When V (Im-3m) is measured, the C11 is 228.7 GPa (bcc, 298 K), the C12 is 120 GPa (single crystal, 298 K) and the C44 is 42.6 GPa (single crystal, 300 K). With PET-OMAD-S (machine-learned potential), we obtain for bcc vanadium metal (initial structure: BCC) an elastic stiffness constant C11 of 214.2 GPa, an elastic stiffness constant C12 of 136.2 GPa and an elastic stiffness constant C44 of -5.29 GPa. Calculations on FeOsRhGe (F-43m) with SevenNet-0 (machine-learned potential) yield an elastic stiffness constant C11 of 223.8 GPa, an elastic stiffness constant C12 of 222.1 GPa and an elastic stiffness constant C44 of -2025 GPa. Calculations on NbRuRhGa (F-43m) with PET-OMat-S (machine-learned potential) yield an elastic stiffness constant C11 of 121.1 GPa, an elastic stiffness constant C12 of 251.4 GPa and an elastic stiffness constant C44 of 73.75 GPa. With PET-OMat-S (machine-learned potential), we obtain for SrCaTe6 (P-4) an elastic stiffness constant C11 of 45.04 GPa, an elastic stiffness constant C12 of 35.27 GPa, an elastic stiffness constant C13 of 16.88 GPa, an elastic stiffness constant C33 of 63.95 GPa and an elastic stiffness constant C44 of -1.84 GPa. With DFT-PBEsol, we obtain for Nb2TiNi (P4mm) (remark: doubtful: the cell is unstable against strain in DFT) an elastic stiffness constant C11 of 235.8 GPa, an elastic stiffness constant C12 of 115.0 GPa, an elastic stiffness constant C13 of 164.6 GPa, an elastic stiffness constant C33 of 232.3 GPa and an elastic stiffness constant C44 of 40.11 GPa. With DFT (r2SCAN), we obtain for Sc4O (Pm-3m) (remark: doubtful: the cell is unstable against strain in DFT) an elastic stiffness constant C11 of 67.97 GPa, an elastic stiffness constant C12 of 87.72 GPa and an elastic stiffness constant C44 of 50.54 GPa. With DFT-PBEsol, we obtain for ZnPt (Pm-3m) (remark: doubtful: the cell is unstable against strain in DFT) an elastic stiffness constant C11 of 144.7 GPa, an elastic stiffness constant C12 of 232.3 GPa and an elastic stiffness constant C44 of 100.1 GPa. Calculations on BiTaS4 (I41/a) with DFT-PBEsol (remark: doubtful: the cell is unstable against strain in DFT) yield an elastic stiffness constant C11 of 100.1 GPa, an elastic stiffness constant C12 of 61.71 GPa, an elastic stiffness constant C13 of 46.86 GPa, an elastic stiffness constant C33 of 73.69 GPa and an elastic stiffness constant C44 of 2.66 GPa.